Calculated properties

Q: What does HSE06 give for ordered Sr0.75Ca0.25O3 [C2, No. 5]?
A: The calculated band gap is 4.53 eV.

Task: estimate the rVV10 result for Ga2As2Se3Te3 [P2/m, No. 10].
Answer: atomic volume 26.3 Å3/atom

Task: estimate the HSE06 result for the Be-Hf compound Be2Hf [P6/mmm, No. 191] (+2.25% uniaxial deformation along [11-20]).
Answer: calculated band gap 0.00 eV

Task: estimate the HSE06 result for ScB6As7 [R3, No. 146].
Answer: calculated direct band gap 2.526 eV and reciprocal of the direction-averaged inverse hole effective mass 0.358 m0

Q: What does r2SCAN give for Hf6RuRh [I4/mmm]?
A: The elastic stiffness c33 is 179.4 GPa, the elastic stiffness c44 is 74.65 GPa, the ν_VRH is 0.303, the longitudinal sound velocity vl (polycrystalline) is 4.012 km/s, the transverse sound velocity vt of the polycrystalline aggregate is 2.132 km/s and the Debye temperature from elastic constants is 263.6 K.

Q: What does r2SCAN+D3(BJ) give for VPt3Se6Te2 [P3m1, No. 156] (-1% uniaxial deformation along [11-20])?
A: The magnetic moment per atom is 0.13 μB/atom.

Task: estimate the PET-OMat-S (machine-learned potential) result for the Rh-Co-Ni-Al compound Rh2CoNiAl4 [R-3m, No. 166] (remark: doubtful: the cell is unstable against strain in DFT).
Answer: bulk modulus K 175 GPa

Q: What does SevenNet-0 (machine-learned potential) give for TaRh3 [P63/mmc]?
A: The G_VRH is 43.30 GPa, the Hill-averaged Young's modulus is 122.8 GPa, the elastic stiffness c11 is 309.7 GPa, the elastic stiffness c12 is 209.2 GPa, the elastic stiffness c13 is 217.8 GPa and the elastic stiffness c33 is 324.9 GPa.

Q: What does MVS give for Hf3Co6B3Si2Ge [Fmm2, No. 42] ((001)-plane biaxial strain: -2.25%)?
A: The electronic DOS in a window of about ±0.4 eV centered on the Fermi energy is 0.520 states/eV per atom.

Task: estimate the rSCAN result for ordered AlP0.25As0.75 [Amm2, No. 38].
Answer: formation energy -0.67 eV per atom

Q: What does PBEsol give for the iron aluminum germanide Fe6Al5Ge [Cmmm, No. 65]?
A: The atomic volume is 11.5 Å3/atom.

Q: What does HSE06+D3 give for SbNS2F6 [C2/m, No. 12]?
A: The calculated band gap is 3.64 eV.

Task: estimate the QSGW result for titanium orthosilicate (TiSiO4) [Cmmm, No. 65].
Answer: calculated direct band gap 3.857 eV

Task: estimate the DD-RSH-CAM result for C2H6Zn [P21/c, No. 14] (under an applied pressure of 2 GPa).
Answer: calculated band gap 6.81 eV

Task: estimate the N12 result for the hafnium titanium bismuth antimonide Hf2Ti2BiSb [I4mm, No. 107].
Answer: atomic volume 20.0 Å3/atom

Q: What does r2SCAN+rVV10 give for beta-WSnO4?
A: The average electron effective mass is 4.29 m0.

Task: estimate the PBEsol result for PaAsTe [P4/nmm, No. 129].
Answer: atomic volume 24.3 Å3/atom

Q: What does HSE06 give for the scandium palladium antimonide ScPdSb2 [P4/nmm, No. 129]?
A: The electronic DOS in a window of about ±0.4 eV centered on the Fermi energy is 0.463 states/eV per atom.

Q: What does HSE06 give for the Pt-Ni compound Pt5Ni [P4/mmm, No. 123] (opposite spins on successive (110) layers)?
A: The electronic DOS in a window of about ±0.4 eV centered on the Fermi energy is 0.792 states/eV per atom and the largest local spin magnetic moment μ_spin is 1.327 Bohr magnetons.

Task: estimate the DD-r2SCANH result for LaSH [P-6m2] (at 6 GPa).
Answer: calculated direct band gap 3.563 eV

Task: estimate the LDA result for the cobalt nickel silicide CoNi2Si6 [I4/mmm, No. 139].
Answer: electronic DOS in a window of about ±0.2 eV centered on the Fermi energy 0.156 states/eV per atom

Q: What does optB86b-vdW give for the Mg-Ni-Ga compound MgNi2Ga [Pm-3m, No. 221] (remark: doubtful: it includes the strain energy of another functional's geometry)?
A: The formation energy is -0.34 eV per atom.

Task: estimate the r2SCAN+D3(BJ) result for Sr2TeCl2 [P-3m1, No. 164] (keeping the Ca2TeCl2 lattice).
Answer: elastic stiffness c33 83.37 GPa, elastic stiffness c44 40.74 GPa and ν_VRH 0.351

Task: estimate the rVV10 result for C2H8N2 [P21/c, No. 14] (under an applied pressure of 3 GPa) (remark: doubtful).
Answer: reciprocal of the direction-averaged inverse hole effective mass 1.045 m0

Q: What does r2SCAN+rVV10 give for the tungsten cobalt nickel silicide W2CoNiSi2 [R-3m, No. 166]?
A: The electronic DOS in a window of about ±0.2 eV centered on the Fermi energy is 0.688 states/eV per atom.

In the lab, CuCr2Se4 (Fd-3m) shows a band gap of 0 eV (spinel, metallic, no gap).
Task: estimate the LAK result for CuCr2Se4 [Fd-3m].
Answer: calculated band gap 0.00 eV

When unstrained NaTiSe4 (P21/c) is measured, the volume is 23.86 Å³/atom (diffraction).
Q: What does LDA give for the sodium titanium selenide NaTiSe4 [P21/c, No. 14] ((010)-plane biaxial strain: +1%)?
A: The atomic volume is 23.0 Å3/atom.

Q: What does DD-RSH-CAM give for C7H9NO2S [P1, No. 1] (under an applied pressure of 2 GPa)?
A: The calculated direct band gap is 6.783 eV.

Experimentally, unstrained Hf3N4 (cubic (c-Hf3N4), I-43d) has a density of 13.06 g/cm³.
Q: What does HSE06 give for cubic trihafnium tetranitride [I-43d, No. 220] ((110)-plane biaxial strain: -1.5%)?
A: The density ρ is 13.33 g/cm3, the average distance from each atom to its closest neighbor is 2.179 Å, the min. Hf–1NN distance is 2.172 Å, the distance from hafnium to the furthest atom in its first coordination sphere is 2.509 Å and the out-of-plane strain normal to (110) is 1.238 %.

Task: estimate the HSE06+D3 result for WCl3Br [C2/m, No. 12].
Answer: atomic volume 25.8 Å3/atom

Q: What does PBEsol give for Y2Pt [Pnma] (+2% biaxial strain in the (100) plane)?
A: The electronic DOS in a window of about ±0.4 eV centered on the Fermi energy is 0.931 states/eV per atom, the total energy per atom referenced to zero strain is 6.374 meV/atom and the average of the two in-plane principal stresses (tension taken as positive) is 2.248 GPa.

Q: What does SOGGA give for Cd5BeSe4Te2 [P3m1]?
A: The atomic volume is 28.0 Å3/atom.